When NiSi2 [Fm-3m] (-3% uniaxial strain along [110]) is calculated with GFN1-xTB (tight binding), the volume is 15 Å³/atom. Experiment gives unstrained NiSi2 (Fm-3m) a volume of 13.17 Å³/atom (diffraction).

When Mg₂Bi [#191] is calculated with DFT-LDA, the mean Fermi velocity is 8.804 10⁵ m/s.

We ran DFT (PBEsol) on MnFe₂Pd₄Ni₅ [#99] and found that its net magnetic moment is 1.2 μB/atom.

When LiCdAuSn [#216] is calculated with DFT-LDA, the formation energy is -0.3 eV/atom.

When ordered Ge₀.₆₂₅Si₀.₃₇₅ [#156] (uniaxially strained by +1.2% along [1-100]) is calculated with DFT (PBEsol), the energy relative to the unstrained cell is 1.374 meV/atom and the uniaxial stress, positive in tension is 1.693 GPa.

When ordered Ba₀.₅Sr₀.₅Ga₂Te₄ [#5] (uniaxially strained by -0.75% along [001]) is calculated with PET-OMat-S (machine-learned potential), the energy relative to the unstrained cell is 0.179 meV/atom and the uniaxial stress, positive in tension is -0.223 GPa.

We ran PBEsol0 on SbTiNbO6 [P-1] and found that its calculated band gap is 4.0 eV.

We ran DFT (PBE) on Al₃NP₂ [#119] and found that its shear modulus (Hill average) is 56.34 GPa, its Young's modulus (Hill average) is 143.1 GPa, its elastic constant C11 is 196.6 GPa, its elastic constant C12 is 50.21 GPa and its elastic constant C13 is 79.38 GPa.